Simulation summary

YScInN3 in Imm2 / GGA-PBE / enthalpy of formation: -1.1 eV atom⁻¹
InGa2N3 in #156 / DFT-LDA / elastic constant C33: 368.9 GPa / elastic constant C44: 69.00 GPa / ν (Hill average): 0.296 / estimated Vickers hardness (empirical correlation): 12.55 GPa / longitudinal wave speed cL in a polycrystal: 6.583 km s⁻¹ / polycrystalline transverse sound velocity: 3.544 km s⁻¹
TiSnS4 in #74, under uniaxial strain of +2% in the [100] direction / PET-OMAD-S (machine-learned potential) / atomic volume: 21 Å³ per atom
TiGeO4 in Cmmm, at 5 GPa / GW (G0W0 from PBE) / calculated VBM–CBM gap: 3.0 eV
Al4Bi2AsSb in #111 / HSE06@PBE / calculated VBM–CBM gap: 0.9 eV
sodium silicide in #221 / PET-MAD-S 1.6 (machine-learned potential) / ΔE relative to C2/c: 537.7 meV atom⁻¹
zinc germanium nitride in #156, in the ZnSiN2 lattice / DFT-LDA / lowest ω_opt(Γ) (< 0 if imaginary): 105.5 cm⁻¹
Zr2VRu3Si3 in #38 / PET-OMat-S (machine-learned potential) (remark: without LO-TO splitting) / maximum zone-center phonon frequency (no LO-TO splitting): 418 cm⁻¹
antiperovskite Sc3InN, biaxial ε∥ = -0.5%, (001) plane / GGA-PBEsol / atomic volume: 17 Å³ per atom [observed: unstrained Sc3InN (Pm-3m): volume = 17.60 Å³/atom (diffraction)]
Mg4SiGe in R-3m / GGA-PBE (remark: without LO-TO splitting) / maximum zone-center phonon frequency (no LO-TO splitting): 279 cm⁻¹
Gd2PrRu in #62 / PBE+U / atomic volume: 29 Å³ per atom
HfZrS4 in #59 / GGA-PBE (remark: doubtful: it includes the strain energy of another functional's geometry) / enthalpy of formation: -1.4 eV atom⁻¹
HfZrV2W2 in #51 / DFT-LDA / calculated VBM–CBM gap: 0.0 eV
MnCuF4 in #65 / HSE06 hybrid DFT / magnetic moment: 0.7 Bohr magnetons per atom
HfWCSi in #160, under uniaxial strain of -2% in the [1-100] direction / MACE-MPA-0 (machine-learned potential) / energy relative to the unstrained structure: 3.736 meV atom⁻¹ / uniaxial stress (tension positive): -4.259 GPa
AuVO2 in #166 / GGA-PBE / crystal density: 7.220 g/cc / ⟨dNN⟩: 2.156 Å / length of lattice vector a: 2.828 Å / unit-cell parameter c: 27.89 Å / avg. NN distance at the V site (6 neighbors): 1.932 Å
chalcopyrite copper gallium diselenide, biaxial ε∥ = +1.6%, (001) plane / PBEsol+U / calculated VBM–CBM gap: 0.3 eV [observed: unstrained CuGaSe2 (chalcopyrite, I-42d): band gap = 1.7 eV (direct)]
Ba2RuTaO6 in Fm-3m / SevenNet-l3i5 (machine-learned potential) (remark: without LO-TO splitting) / maximum zone-center phonon frequency (no LO-TO splitting): 772 cm⁻¹
vanadyl molybdate in #107 / GGA-PBE / electronic DOS in a window of about ±0.2 eV centered on the Fermi energy: 0.305 states/eV per atom
titanium dioxide in #227, biaxial ε∥ = -0.75%, (110) plane / GGA-PBEsol (remark: doubtful) / lowest ω_opt(Γ) (< 0 if imaginary): -42.34 cm⁻¹
TiSe2O6 in P21/c, +1.6% biaxial strain in the (001) plane / GGA-PBEsol / maximum first-shell O–neighbour separation r_max: 1.927 Å
Sr3TiRu2O9 in Cmmm, +0.75% uniaxial strain along [100] / GGA-PBE / maximum first-shell Ru–neighbour separation r_max: 1.993 Å / avg. transverse strain εT: -0.227 %
BiSb5Te9, sheet / GGA-PBE / calculated smallest valence-to-conduction band gap at the same k-point: 0.918 eV
CdHg2Zn3Se6 in #8 / HSE06@PBE / calculated smallest valence-to-conduction band gap at the same k-point: 1.077 eV